Crystal & Space group & Method & Cell volume per atom [A^3/atom] & expt. \\
\hline
SnB12Cl12 & Cm, #8 & DFT (r2SCAN) & 21 & - \\
ordered Ba0.5Sr0.5Cu2O2 & I-4m2, #119 & r2SCAN+U & 16 & - \\
ordered Ba0.5Ca0.5Ir2 & F-43m, #216 & DFT (r2SCAN) & 19 & - \\
Ti5Fe7Sb4 & P-43m, #215 & DFT (r2SCAN) & 14 & - \\
Fe3Ga2Al6 & P-1, #2 & DFT (r2SCAN) & 14 & - \\
NbV2O3 & P4/mmm, #123 & DFT (r2SCAN) & 11 & - \\
AgMg2InTe4 & I-42m, #121 & r2SCAN+rVV10 & 34 & - \\
Pd6SiSe2 & P-62m, #189 & DFT (PBEsol) & 15 & - \\
Sb2Te2Se & P-3m1, #164 & r2SCAN+rVV10 & 32 & Sb2Te2Se (R-3m): volume 30.32 Å³/atom (302 K, diffraction) \\
ordered CaSn0.5Si0.5O2I & P-1, #2 & r2SCAN+rVV10 & 20 & - \\
Cu3O4 & P2_1/c, #14 & r2SCAN+U & 11 & - \\
Li3LaTi2Nb2O12 & R3, #146 & DFT (r2SCAN) & 11 & - \\